Computed values

rhombohedral Ti2GeN (space group R-3m) | PBEsol | volume: 12.7 Å³ per atom
ReSeTe (space group F-43m) | PBEsol | volume: 21.9 Å³ per atom
orthorhombic Ga2Al2As3Sb (space group Cmm2) | PET-MAD-S 1.6 (machine-learned potential) | volume: 24.4 Å³ per atom
tetragonal ordered Cd0.5Hg0.5S (space group P-4m2) | r2SCAN | volume: 25.7 Å³ per atom
monoclinic GaSnTe (space group C2/m) | r2SCAN+D3(BJ) | volume: 32.2 Å³ per atom
PtSeS (space group P2/m) | r2SCAN+D3(BJ) | volume: 20.5 Å³ per atom
HfSe2 (space group C2/m) | HSE06+D3(BJ) | volume: 24.0 Å³ per atom
orthorhombic Y3Cu4Ga4 (space group Immm) | PBEsol | volume: 17.5 Å³ per atom
ScRh2Sn (space group P4/mmm) | PBEsol | volume: 16.2 Å³ per atom
cubic TaMn2Ge (space group Fm-3m) | r2SCAN | volume: 14.5 Å³ per atom
rhombohedral AlCl3 (space group R-3) | r2SCAN+D3(BJ) | volume: 22.1 Å³ per atom; vs lab value: AlCl3 (C2/m): volume = 22.09 Å³/atom (diffraction)
orthorhombic Ta4NbMo2 (space group Cmmm) | HSE12s+SOC | volume: 17.6 Å³ per atom